Simulation summary

hexagonal NiBaH3 (space group P6_3/mmc) / r2SCAN meta-GGA / incompressibility: 56 GPa
rock salt lithium chloride (space group Fm-3m) / r2SCAN+rVV10 / incompressibility: 37 GPa [experimental value: bulk modulus 35.4 GPa (4.2 K)]
orthorhombic PuMgO4 (space group Cmmm) / r2SCAN meta-GGA / incompressibility: 136 GPa
hexagonal Ti2Zr (space group P6/mmm) / r2SCAN meta-GGA / incompressibility: 96 GPa
Tl2TeS3 (space group Pnma) / r2SCAN+rVV10 / incompressibility: 24 GPa
monoclinic trichlorotriazine (space group C2/c) / r2SCAN+D4 / incompressibility: 11 GPa
monoclinic ZrSe2Cl2 (space group C2/m) / r2SCAN+rVV10 / incompressibility: 27 GPa
orthorhombic Y2SeS2 (space group Immm) / r2SCAN meta-GGA / incompressibility: 55 GPa